Simulation summary

Se6 Sn1 Zr2, sheet / LDA / average nearest-neighbor distance ⟨dNN⟩ 2.664 Å / thickness between the outermost atoms 3.160 Å / lattice parameter along the a axis 6.466 Å / average Sn-site bond length (6 nearest neighbors) 2.696 Å
rhombohedral BaTiO₃ / PBE / energy relative to the Pm3̄m phase -14.44 meV atom⁻¹
Al1 As6 Ga1 In4 in #156, (0001)-plane biaxial strain: +2.4% / LDA / atomic volume 26.6 Å³/atom
Li1 Nb1 O2 in #194, under 1.5 GPa pressure / PBE+SOC / electron effective mass m* 1.65 mₑ
Mo2 Sc1 V1 in #10, (010)-plane biaxial strain: +1.5% / PBEsol / maximum first-shell V–neighbour separation r_max 3.234 Å / strain perpendicular to the (010) plane -1.680 %
Hf1 Te4 Ti1 in #164 / rev-vdW-DF2 / formation energy from the elements -0.76 eV atom⁻¹
Mo1 S2, sheet, biaxial in-plane strain ε = +2.4% / PBE / conduction band minimum below the vacuum level 4.62 eV
Li2 O1 in #224, under 2 GPa pressure / LDA / lattice parameter along the a axis 4.026 Å / ρ_calc 1.520 g/cm3 / average nearest-neighbor distance ⟨dNN⟩ 1.743 Å / average Li-site bond length (2 nearest neighbors) 1.743 Å [measured: Li2 O1 (fluorite, Fm-3m) at ambient pressure: density 2.01 g/cm³ (X-ray)]
antiperovskite Fe₃PdN, (001)-plane biaxial strain: +3%, cell clamped out of plane / TPSS / electronic density of states near the Fermi level (within about 0.2 eV) 0.769 states/eV per atom / spin polarization near the Fermi level -71.39 % / largest local magnetic moment (spin contribution) 2.709 μ_B
Si1 Ti2 V1 in #123 / PET-OMat-S (machine-learned potential) / Hill shear modulus 40.61 GPa / aggregate Young's modulus Y (VRH) 111.1 GPa / Hill-averaged Poisson ratio 0.368 / aggregate compressional wave velocity VP 6.286 km s⁻¹ / polycrystalline transverse sound velocity 2.871 km s⁻¹ / Debye temperature derived from elastic moduli 393.0 K
Ni2 Ti3 V1 in #227 / PBE / lattice parameter along the a axis 11.13 Å
Pd / PW91 / bulk modulus K 169 GPa [measured: bulk modulus 180 GPa (fcc)]
tetragonal Ruddlesden-Popper Sr₃Hf₂O₇ in #139, +1% uniaxial strain parallel to [110] / SevenNet-l3i5 (machine-learned potential) / atomic volume 15.0 Å³/atom
Ga3AsSb2 in Imm2 / PBE / atomic volume 27.8 Å³/atom
LaFeS3 in R3m, at 6 GPa / LDA / magnetic moment per atom 0.00 μB/atom
t-ZrO₂, -1.5% uniaxial strain parallel to [110] / PBEsol / lowest optical-branch frequency at the BZ center (negative for an imaginary mode) 124.7 cm^-1 / mean high-frequency relative permittivity 5.589 / long-wavelength index of refraction (isotropic average) 2.364 [measured: ZrO2 (tetragonal, P42/nmc): refractive index 2.05 (film, visible region, approximate); unstrained ZrO2 (tetragonal, P42/nmc): electronic permittivity 4.9 (orientation average)]
rock-salt HgTe in #225, under 0.5 GPa pressure / WC / electronic density of states near the Fermi level (within about 0.2 eV) 0.537 states/eV per atom / ⟨vF⟩ 8.064 10⁵ m/s / enthalpy relative to the P3221 phase -2.12 meV atom⁻¹
CdHgCl4 in P-4m2 / PET-OMat-S+D3(BJ) (machine-learned potential) (remark: doubtful: the cell is unstable against strain in DFT) / elastic modulus C11 49.08 GPa / elastic modulus C12 32.56 GPa / elastic modulus C13 20.18 GPa / elastic modulus C33 19.50 GPa / elastic modulus C44 -0.67 GPa
Ti3NiSi4 in Pmc21, -0.5% biaxial strain in the (001) plane / PBE / lattice parameter along the a axis 3.629 Å / lattice parameter b 9.568 Å / unit cell dimension c 6.595 Å / ρ_calc 4.564 g/cm3 / average nearest-neighbor distance ⟨dNN⟩ 2.437 Å / minimum distance from Si to its nearest neighbors 2.376 Å
Ge1 Ni1 Ru3 Si3 in #6 / PET-OMat-S (machine-learned potential) / Hill shear modulus 92.87 GPa / aggregate Young's modulus Y (VRH) 240.0 GPa
Na2 Ni2 O3 in #14 / PBE+U / atomic volume 12.9 Å³/atom
B2 NiAl in #221, (001)-plane biaxial strain: -1.5% / PBEsol / electronic density of states near the Fermi level (within about 0.2 eV) 0.410 states/eV per atom / ⟨vF⟩ 7.364 10⁵ m/s / mean in-plane normal stress in the tension-positive convention -1.841 GPa
Te1 Zn1 in #186, uniaxially strained by +1.5% along [112̄0], zero transverse strain / PBE / electron effective mass m* 0.09 mₑ [measured: unstrained Te1 Zn1 (F-43m): electron mass 0.13 m_e]
Al2 Ga4 N3 P1 Sb2 in #6, +0.8% uniaxial strain parallel to [001] / PBEsol / maximum first-shell Sb–neighbour separation r_max 2.764 Å / mean ε_trans -0.226 %